compound  space group  system  theory  remark  result  experiment
Pt3Sn2  Pnma  (110) surface, 8.9 Å film  r2SCAN  -  DOS within ~0.2 eV of E_F 0.491 states/eV per atom  -
NiAs-type aluminum phosphide  P6_3/mmc, no. 194  -  r2SCAN  -  DOS within ~0.4 eV of E_F 0.141 states/eV per atom  -
MgZn3O4  I4/mmm  (100) surface, 6.4 Å film  r2SCAN+D4  -  calculated band gap 1.62 eV  Mg0.25Zn0.75O (alloy, wurtzite, P63mc): band gap = 3.8 eV (film, 300 K, optical absorption)
CoAu8  I4/mmm, no. 139  -  r2SCAN  not the ground state; doubtful: the run may have ended in a false, metastable or unconverged electronic or spin state  ΔE_f 0.08 eV atom⁻¹  -
Ga3AlP3As  Pm, no. 6  -  PBEsol  -  ΔE_f -0.41 eV atom⁻¹  -
Fe2Pt4Ni3  C2/m, no. 12  (100) surface plane, 7.8 Å thick layer  EAM (force field)  -  specific surface energy 2.62 J m⁻²  -
LaCe2Fe3Ge9  Fmm2, no. 42  -  PET-OMat-S (machine-learned potential)  -  θ_D from elastic constants 321.7 K  -
potassium dititanate  C2/m, no. 12  nitrogen substituting for oxygen (N_O) (next to 1 Ti), 1 out of 20  BEEF-vdW  -  total spin magnetic moment of the cell 1.001 μ_B; largest single-site spin moment (m_max) 0.547 μ_B  -
LuCo2Ge2  I4/mmm, no. 139  tantalum substituting for lutetium (Ta_Lu), 1 out of 5  MACE-MPA-0 (machine-learned potential)  -  substitution energy 2.53 eV  -
ordered In0.5Ga0.5Te  -  lead substituting for indium (Pb_In) in a sheet, 1 out of 9  HISS  -  calculated maximum gap around the Fermi energy 1.025 eV; calculated HOMO-LUMO gap 0.609 eV; total spin magnetic moment of the cell 1 μ_B; largest single-site spin moment (m_max) 0.191 μ_B  -
Mo3VSeTe7  P3m1  As substituting for Te (site 6 of 7), 1 in 21  r2SCAN+rVV10  -  a-axis length 3.520 Å; unit-cell edge length c 27.57 Å; ⟨d⟩ from the doped site to its 3 NNs 2.474 Å; ΔV_atom/V_atom -1.687 %  -
Sn3Ge3Si8  R3m  As substituting for Ge (site 3 of 3), 1 in 9  rev-vdW-DF2  -  calculated HOMO-LUMO gap 0.000 eV  -
SrCaRhGa  R3m, no. 160  (11-20) surface plane, 8.5 Å thick layer  HSE06  -  calculated band gap 0.00 eV  -
ZrI3  P63/mcm  Te substituting for I, 16.7% Te  r2SCAN+D3(BJ)  doubtful  total spin magnetic moment of the cell 0.500 μ_B; largest single-site spin moment (m_max) 0.156 μ_B  -
rutile-type silica  -  lithium substituting for silicon (Li_Si), 1 out of 8  SCAN+rVV10  doubtful: the moment doesn't fit the electron count, so bands are partly filled on this k-mesh  total spin magnetic moment of the cell 2.87 μ_B; largest single-site spin moment (m_max) 0.304 μ_B  -
Al3B3P4As2  P3m1  neutral As-on-B antisite (next to 3 As and 1 P), 48-atom cell, from the pure elements  r2SCAN+D3(BJ)  doubtful  defect formation enthalpy ΔH_f 2.12 eV  -
TiAlN  I-4m2, no. 119  (100) surface plane, 4.2 Å thick layer  PBEsol  -  work function Φ 3.38 eV  -
Ca2CdO3  -  thin (001)-oriented layer, ~10 Å thick ({110} of the parent cubic lattice), outermost Ca replaced by Mg  r2SCAN  -  ionisation energy 4.65 eV  -
ordered Cd0.5Zn0.5O  Cmmm, no. 65  neutral oxygen vacancy (V_O) (next to 2 Zn), 32-atom simulation cell, with respect to the elemental phases  PBEsol  -  defect formation enthalpy ΔH_f 3.11 eV  -
Ag2In  P-6m2, no. 187  neutral silver vacancy (V_Ag) (site 3 of 4), in the silver-rich limit, using a cell of 48 atoms  r2SCAN+D3(BJ)-ATM+SOC  doubtful: it includes the strain energy of another functional's geometry  defect formation enthalpy ΔH_f 1.12 eV  -
Sr4PbS5  I4/mmm, no. 139  (100) surface plane, 4.2 Å thick layer  PET-MAD-S 1.6 (machine-learned potential)  -  specific surface energy 0.69 J m⁻²  -
Ca3Au2Zn2Sb4  P-3m1, no. 164  magnesium substituting for calcium (Mg_Ca) (12-fold site), 1 out of 9  r2SCAN  -  substitution energy 2.40 eV  -
MgZn2Se2Te  Cm  -  PBE0  -  strong-absorption onset (α = 10 μm⁻¹) 4.270 eV; R(589 nm) 17.23 %; refractive index at a wavelength of 589 nm 2.420; k at 589 nm 0.000; refractive index at a wavelength of 193 nm 3.123; k at 193 nm 1.957  -
Ir3Rh  Pm-3m, no. 221  (111) surface plane, 13.2 Å thick layer  MS1  -  work function Φ 5.48 eV  -